Computed values

formula; space group; case; observed; theory; remark; result
SnRbAs; #160; -; -; HSE06; -; "theoretical lowest direct band-gap energy E_dir 0.875 eV; reciprocal of the direction-averaged inverse hole effective mass 0.299 m₀"
MgYNi2Bi2; P-3m1; -; -; PBEsol; -; heat of formation -0.34 eV per atom
Ag₂Ba₂AsSb; #187; -; -; HSE06; -; softest optical mode frequency at q = 0 (negative if unstable) 58.49 cm^-1
WSSe; #187; [11̄00]–[0001] shear strain: +1.2%; WSSe (P3m1): optical gap 1.89 eV (film, 1 layer, 4 K, reflectance contrast and photoluminescence); GFN1-xTB (tight binding); doubtful: it relaxed to a cell whose proportions differ from the given one's by over 8%; theoretical Eg 1.25 eV
zinc pyroarsenate; #15; -; -; HISS+SOC; -; theoretical Eg 5.48 eV
In₃AsSb₂; #156; -; -; LDA; -; DOS within ~0.2 eV of EF 0.046 states/eV per atom
GaCo₂Mg₃; #123; -; -; HSE03; doubtful: it relaxed to a cell whose proportions differ from the given one's by over 8%; theoretical Eg 0.00 eV
RuCoNiAl3; P4mm; -1% biaxial strain in the (110) plane; -; HSE06; without LO-TO splitting; maximum zone-center phonon frequency (no LO-TO splitting) 430 cm^-1
Al₃B₂As₅; #160; in the Ga₃B₂As₅ lattice; -; PBEsol; -; softest optical mode frequency at q = 0 (negative if unstable) 47.85 cm^-1
MgMo2Si2; P4/mbm; -; -; PBEsol; without LO-TO splitting; maximum zone-center phonon frequency (no LO-TO splitting) 519 cm^-1
Mo₂VNb₅; #5; -; -; PBEsol; -; DOS within ~0.2 eV of EF 1.031 states/eV per atom
ScZrRuZn; F-43m; -; -; AM05; -; average volume per atom 17.1 Å^3/atom